Computed values

1. Rb3TaO4 [Pnma]: r²SCAN mean atomic volume 21.8 A^3/atom
2. β-AlLiO$_{2}$: r²SCAN mean atomic volume 10.1 A^3/atom [measured: AlLiO2 (P41212): volume 10.43 Å³/atom (345 K, diffraction)]
3. trigonal Bi$_{2}$CaO$_{6}$ [P$\bar{3}$1m, no. 162]: r²SCAN mean atomic volume 14.7 A^3/atom
4. orthorhombic GaCuO$_{2}$ [Pna2$_{1}$, no. 33], no spin: HSE mean atomic volume 12.0 A^3/atom [measured: GaCuO2 (Pna21): volume 11.90 Å³/atom (293 K, diffraction)]
5. orthorhombic InAuO$_{2}$ [Cmcm, no. 63]: r²SCAN mean atomic volume 14.8 A^3/atom
6. (NH4)3RbSn4Cl8F4 [P1]: HSEsol mean atomic volume 18.0 A^3/atom
7. monoclinic Ca$_{15}$EuO$_{32}$ [C2, no. 5]: r²SCAN mean atomic volume 12.4 A^3/atom
8. orthorhombic Pd$_{6}$SiSb [Pmc2$_{1}$, no. 26]: r²SCAN mean atomic volume 15.9 A^3/atom
9. tetragonal AlPt$_{5}$Hf [P4/mmm, no. 123]: r²SCAN mean atomic volume 16.1 A^3/atom
10. monoclinic Hf$_{2}$PtSr$_{3}$O$_{9}$ [P2$_{1}$/c, no. 14]: HSE mean atomic volume 13.1 A^3/atom
11. triclinic Ta$_{4}$AgLu$_{11}$O$_{28}$ [P1, no. 1]: r²SCANh mean atomic volume 12.6 A^3/atom
12. tetragonal Ga$_{2}$Au$_{2}$Pr [P4/nmm, no. 129]: r²SCAN mean atomic volume 20.4 A^3/atom
13. RaGe3 [R-3m]: r²SCAN+rVV10 mean atomic volume 27.6 A^3/atom
14. tetragonal CuLaOS [P4/nmm, no. 129]: r²SCAN mean atomic volume 16.9 A^3/atom [measured: volume 17.00 Å³/atom (diffraction)]
15. monoclinic Mo$_{2}$HfY$_{2}$Ge$_{4}$ [P2$_{1}$/c, no. 14]: r²SCAN mean atomic volume 18.5 A^3/atom
16. cubic CsBI$_{4}$ [F$\bar{4}$3m, no. 216]: r²SCAN+rVV10 mean atomic volume 51.9 A^3/atom